Calculated properties

At the r2SCAN meta-GGA level, alpha-manganese sulfide in No. 225 (remark: not the ground state) shows an elastic stiffness c44 of 45.10 GPa, a maximum atom-resolved spin moment of 4.397 μ_B, a Poisson's ratio νH in the Hill approximation of 0.262, a polycrystalline P-wave velocity of 5.770 km s⁻¹, a polycrystalline shear wave velocity of 3.278 km s⁻¹ and an elastic Debye temperature θD of 415.2 K. Experiment gives it a C44 of 52 GPa (NaCl structure), an ordered moment of 5 μB (α, for Mn, low temperature, neutron diffraction) and a Debye temperature of 419 K (NaCl type, from elastic constants).
At the SevenNet-0 (machine-learned potential) level, HgZnSTe in R3m shows an elastic stiffness c44 of 8.29 GPa.
At the SevenNet-l3i5+D3(BJ) (machine-learned potential) level, ordered In0.25Ga0.75Se in No. 156 shows an elastic stiffness c44 of 7.52 GPa and a Poisson's ratio νH in the Hill approximation of 0.306.
According to PET-OMat-S+D3(BJ) (machine-learned potential), BiSb3Se6 in No. 160 has an elastic stiffness c44 of 22.79 GPa.
At the PET-OMAD-S (machine-learned potential) level, SnHgSeTe in P4/mmm shows an elastic stiffness c44 of 14.69 GPa, a Poisson's ratio νH in the Hill approximation of 0.332, a polycrystalline P-wave velocity of 3.129 km s⁻¹, a polycrystalline shear wave velocity of 1.569 km s⁻¹ and an elastic Debye temperature θD of 175.3 K.
According to MACE-MPA-0 (machine-learned potential), MgCu2SiS4 in No. 164 has an elastic stiffness c44 of 1.62 GPa.
At the EAM (force field) level, dhcp Pd in P63/mmc shows an elastic stiffness c44 of 38.54 GPa, a Poisson's ratio νH in the Hill approximation of 0.382, a polycrystalline P-wave velocity of 4.657 km s⁻¹, a polycrystalline shear wave velocity of 2.032 km s⁻¹ and an elastic Debye temperature θD of 278.4 K. In the lab, Pd (fcc, Fm-3m) shows a Poisson's ratio of 0.39 (298 K, annealed), a longitudinal speed of sound of 4540 m/s (293 K) and a transverse speed of sound of 1900 m/s. In the lab, Pd (phase not stated) shows a Debye temperature of 275 K (calorimetric, from heat capacity near T = half theta).
At the MACE-MPA-0+D3(BJ) (machine-learned potential) level, ordered Cs0.5Li0.5NbO3 in No. 146 shows an elastic stiffness c44 of 8.68 GPa, a Poisson's ratio νH in the Hill approximation of 0.313, a polycrystalline P-wave velocity of 4.408 km s⁻¹, a polycrystalline shear wave velocity of 2.301 km s⁻¹ and an elastic Debye temperature θD of 294.4 K.
At the SevenNet-l3i5 (machine-learned potential) level, Hf2SnSrO6 in No. 123 shows an elastic stiffness c44 of 58.24 GPa, a Poisson's ratio νH in the Hill approximation of 0.291, a polycrystalline P-wave velocity of 5.927 km s⁻¹, a polycrystalline shear wave velocity of 3.220 km s⁻¹ and an elastic Debye temperature θD of 441.6 K.
At the DFT-LDA level, AsAlNP in R3m shows an elastic stiffness c44 of 54.29 GPa.
According to DFT-LDA, NbN in Fm-3m (on the lattice of ZrN) has an elastic stiffness c44 of 72.06 GPa, a Poisson's ratio νH in the Hill approximation of 0.290, a polycrystalline P-wave velocity of 6.605 km s⁻¹, a polycrystalline shear wave velocity of 3.590 km s⁻¹ and an elastic Debye temperature θD of 526.4 K. When unstrained NbN (Fm-3m) is measured, the C44 is 117 GPa (295 K, neutron scattering), the Poisson's ratio is 0.26 (sound velocity) and the Debye temperature is 363 K (calorimetric, heat capacity). When unstrained NbN (hexagonal epsilon-NbN, P63/mmc) is measured, the longitudinal speed of sound is 8.77 km/s (ceramic, 300 K, ultrasonic interferometry) and the transverse speed of sound is 4.91 km/s (ceramic, 300 K, ultrasonic interferometry).
At the DFT (PBEsol) level, Al4Ga2SbAs5 in No. 156 (remark: doubtful) shows an elastic stiffness c44 of 28.69 GPa, a Poisson's ratio νH in the Hill approximation of 0.311, a Vickers hardness predicted by an empirical model of 4.281 GPa, a polycrystalline P-wave velocity of 4.896 km s⁻¹, a polycrystalline shear wave velocity of 2.565 km s⁻¹ and an elastic Debye temperature θD of 296.6 K.
At the DFT (PBE) level, CsCl-type ruthenium aluminide shows an elastic stiffness c44 of 125.5 GPa, a Poisson's ratio νH in the Hill approximation of 0.278, a polycrystalline P-wave velocity of 6.645 km s⁻¹, a polycrystalline shear wave velocity of 3.682 km s⁻¹ and an elastic Debye temperature θD of 512.3 K. Experimentally, it has a Poisson's ratio of 0.28 (polycrystal, experimental column of Table 8).
According to DFT (PBE), fluorite-type platinum dialuminide has an elastic stiffness c44 of 44.61 GPa, an orientationally averaged unscreened plasma frequency of 7.877 eV, a ρ0λ averaged over transport directions of 8.361 10⁻¹⁶ Ω m², a Poisson's ratio νH in the Hill approximation of 0.363, a polycrystalline P-wave velocity of 4.809 km s⁻¹ and a polycrystalline shear wave velocity of 2.228 km s⁻¹.
At the MACE-MPA-0+D3(BJ) (machine-learned potential) level, GaYO3 in No. 156 shows an elastic stiffness c44 of 63.59 GPa, a Poisson's ratio νH in the Hill approximation of 0.341, a polycrystalline P-wave velocity of 5.106 km s⁻¹, a polycrystalline shear wave velocity of 2.508 km s⁻¹ and an elastic Debye temperature θD of 360.7 K.
According to EAM (force field), TaW7 in No. 115 has an elastic stiffness c44 of 99.90 GPa, a Poisson's ratio νH in the Hill approximation of 0.292, a polycrystalline P-wave velocity of 4.847 km s⁻¹, a polycrystalline shear wave velocity of 2.628 km s⁻¹ and an elastic Debye temperature θD of 340.9 K.
At the PET-OMat-S (machine-learned potential) level, Ti2NiZnO6 in No. 146 shows an elastic stiffness c44 of 53.40 GPa, a Poisson's ratio νH in the Hill approximation of 0.327, a polycrystalline P-wave velocity of 7.257 km s⁻¹, a polycrystalline shear wave velocity of 3.679 km s⁻¹ and an elastic Debye temperature θD of 560.2 K.
At the Stillinger-Weber (force field) level, Cd3S2Se in No. 156 shows an elastic stiffness c44 of 35.12 GPa, a Poisson's ratio νH in the Hill approximation of 0.235, a polycrystalline P-wave velocity of 4.590 km s⁻¹, a polycrystalline shear wave velocity of 2.702 km s⁻¹ and an elastic Debye temperature θD of 301.9 K.
According to PET-OMat-S (machine-learned potential), Ta3W in No. 123 has an elastic stiffness c44 of 37.47 GPa, a Poisson's ratio νH in the Hill approximation of 0.408, a polycrystalline P-wave velocity of 3.901 km s⁻¹, a polycrystalline shear wave velocity of 1.534 km s⁻¹ and an elastic Debye temperature θD of 198.9 K.
At the PET-OMat-S (machine-learned potential) level, Sn4Ir3Ru in No. 146 shows an elastic stiffness c44 of 53.09 GPa.
At the SevenNet-0 (machine-learned potential) level, SnCdMg6 in No. 123 shows an elastic stiffness c44 of 4.87 GPa, a Poisson's ratio νH in the Hill approximation of 0.418, a polycrystalline P-wave velocity of 3.712 km s⁻¹, a polycrystalline shear wave velocity of 1.396 km s⁻¹ and an elastic Debye temperature θD of 167.2 K.
According to MACE-MPA-0 (machine-learned potential), ordered Sc0.5Al0.5N in No. 123 has an elastic stiffness c44 of 177.9 GPa, a Poisson's ratio νH in the Hill approximation of 0.223, a polycrystalline P-wave velocity of 10.28 km s⁻¹, a polycrystalline shear wave velocity of 6.135 km s⁻¹ and an elastic Debye temperature θD of 931.0 K.
At the PET-OMat-S (machine-learned potential) level, CaGeP2 in No. 156 shows an elastic stiffness c44 of 2.12 GPa and a Poisson's ratio νH in the Hill approximation of 0.422.
According to PET-OMAD-S (machine-learned potential), ordered SnS1.25Se0.75 in No. 160 has an elastic stiffness c44 of 22.37 GPa, a Poisson's ratio νH in the Hill approximation of 0.223, a polycrystalline P-wave velocity of 3.809 km s⁻¹, a polycrystalline shear wave velocity of 2.274 km s⁻¹ and an elastic Debye temperature θD of 259.3 K.
According to PET-MAD-S 1.6+D3(BJ) (machine-learned potential), ordered InTe0.25Se0.5S0.25 in No. 156 has an elastic stiffness c44 of 10.31 GPa.
At the MACE-MPA-0 (machine-learned potential) level, Bi2O2Te (bismuth oxytelluride) in No. 139 shows an elastic stiffness c44 of 24.75 GPa.
At the MACE-MPA-0 (machine-learned potential) level, RbBiO2 in R-3m shows an elastic stiffness c44 of 29.23 GPa, a Poisson's ratio νH in the Hill approximation of 0.274, a polycrystalline P-wave velocity of 3.967 km s⁻¹, a polycrystalline shear wave velocity of 2.215 km s⁻¹ and an elastic Debye temperature θD of 273.6 K.
According to DFT (PBE), ordered Cd0.5Hg0.5Te in No. 115 has an elastic stiffness c44 of 18.82 GPa, a Poisson's ratio νH in the Hill approximation of 0.332, a polycrystalline P-wave velocity of 2.851 km s⁻¹, a polycrystalline shear wave velocity of 1.431 km s⁻¹ and an elastic Debye temperature θD of 144.3 K.
At the MACE-MPA-0 (machine-learned potential) level, ordered LiTa0.5Nb0.5O3 in No. 83 shows an elastic stiffness c44 of 65.65 GPa, a Poisson's ratio νH in the Hill approximation of 0.229, a polycrystalline P-wave velocity of 6.970 km s⁻¹, a polycrystalline shear wave velocity of 4.130 km s⁻¹ and an elastic Debye temperature θD of 599.5 K.
At the PET-OMat-S (machine-learned potential) level, V3In3N8 in No. 174 shows an elastic stiffness c44 of 16.48 GPa.
According to MACE-MPA-0 (machine-learned potential), Ta3HfC2P2 in No. 156 has an elastic stiffness c44 of 92.27 GPa.
According to SevenNet-l3i5 (machine-learned potential), Ni9Pt2Mn in No. 164 has an elastic stiffness c44 of 56.12 GPa, a Poisson's ratio νH in the Hill approximation of 0.339, a polycrystalline P-wave velocity of 5.038 km s⁻¹, a polycrystalline shear wave velocity of 2.487 km s⁻¹ and an elastic Debye temperature θD of 365.6 K.